crystal; space group; observed; theory; result
InBa(130) slab; Cmcm; -; r2SCAN+rVV10; work function Φ 2.34 eV
Al₃Zr₁₀Sb₃(0001) slab; P6̄2m; -; r²SCAN; E_surf 1.51 J/m^2
Hg₂YTe; Cmcm; -; r2SCAN+rVV10; "density ρ 9.89 g/cm^3; energy relative to the most stable decomposition products 1 meV per atom; cohesive energy (E_coh) 2.94 eV per atom; electronic DOS g(EF) 0.48 per eV per atom"
orthorhombic ZrSrO₃; Pnma; -; r²SCAN; net magnetization 0.00 μ_B/atom
ordered Sr₀.₅Ca₀.₅TiO₃; Pmc2₁; -; HSE; calculated bandgap 3.92 eV
SrTe₃O₈; P4₂/m; -; r²SCAN; "density ρ 6.21 g/cm^3; cohesive energy (E_coh) 4.15 eV per atom"
B33 PtHf(110) slab; Cmcm; -; r²SCAN; work function Φ 4.41 eV
SnAg₂Se₂S; Cmc2₁; -; HSE06+D3; calculated bandgap 0.91 eV
karrooite (Ti₂MgO₅); -; formation enthalpy -2509 kJ/mol, or -3.251 eV/atom (298 K, NIST-JANAF thermochemical tables); r²SCAN; formation energy from the elements -3.27 eV per atom
ZrTe₅; Cmcm; -; r2SCAN+D4; "planar-surface αs 54 %; negative of the ratio of the real to the imaginary part of the permittivity at 633 nm 0.00; reflectance at 633 nm 48 %; difference in reflectivity between polarization directions at a wavelength of 633 nm 28 points"
MnCrSb₂; P3̄m1; -; r²SCAN; mean atomic volume 21.7 Å3/atom
η-Hf₃N₂; R3̄m; -; r²SCAN; "density ρ 13.54 g/cm^3; energy relative to the most stable decomposition products -27 meV per atom; cohesive energy (E_coh) 7.40 eV per atom; electronic DOS g(EF) 0.24 per eV per atom"
MgHgTe2; R3m; -; Boltzmann equation in r2SCAN; "off-diagonal share of the lattice thermal conductivity at 300 K from r2SCAN Boltzmann transport 3.98 %; ratio of κL in the most conductive direction to that in the least conductive at 300 K (Boltzmann transport, r²SCAN) 1.53; smallest principal value of the lattice thermal conductivity tensor at 300 K from the Boltzmann transport equation with r²SCAN 1.32 W m-1 K-1; ⟨Γ/ω⟩ (phonon BTE, r2SCAN, 300 K) 5.35 %; average lattice thermal conductivity at 300 K from the Boltzmann transport equation with r2SCAN 1.78 W m-1 K-1"
TiMnCa₂O₆; P2₁/c; -; r2SCAN+U; "max. atomic moment 2.56 Bohr magnetons; μ0M 0.00 T; FM stabilisation energy against the most favourable competing order -10 meV per magnetic atom"
Pd2Zn; I4/mmm; -; r²SCAN; "density ρ 10.79 g/cm^3; energy relative to the most stable decomposition products 13 meV per atom; cohesive energy (E_coh) 3.68 eV per atom; electronic DOS g(EF) 0.30 per eV per atom"
ordered Ta₀.₇₅Nb₀.₂₅; Fm3̄m; -; r2SCAN+rVV10, from the Fermi surface; average plasma frequency 8.82 eV